Ca2AgNi2V2O8(AsO4) [P21/c], temperature: 300 by r²SCAN+U → share of the heat-carrying phonons' scattering that is by four-phonon collisions at 300 K by the Boltzmann equation in r2SCAN+U 13.0 %, free path beyond which half of the heat is carried at 300 K by the Boltzmann equation in r2SCAN+U 6.1 nm
Na$_{2}$SeS$_{4}$ [Pnma] by DFT-r2SCAN → volume 24.4 Å³ per atom
MgSi$_{8}$C$_{8}$ [R$\bar{3}$m] by DFT-HSE06 → calculated band gap 2.66 eV
InGa$_{2}$N$_{3}$ [Cmc2$_{1}$] by DFT-HSE06 → calculated band gap 2.15 eV
CdVO3 [Cmcm] by r²SCAN+U → shear modulus 23 GPa, Young's modulus 64 GPa
GeTe [P213] by DFT-HSE06 → calculated band gap 1.11 eV; vs experimental value: GeTe (distorted rock salt, R3m): band gap = 0.6 eV
ordered Mg$_{0.125}$Cd$_{0.875}$Te [F$\bar{4}$3m] by r²SCAN+rVV10 → density 5.52 g/cm³, energy above competing phases 1 meV/atom, cohesive energy 2.53 eV/atom
Sc$_{3}$S$_{4}$ [R$\bar{3}$m] by DFT-r2SCAN → plasma frequency along a 3.06 eV, plasma frequency along b 3.06 eV, plasma frequency along c 0.35 eV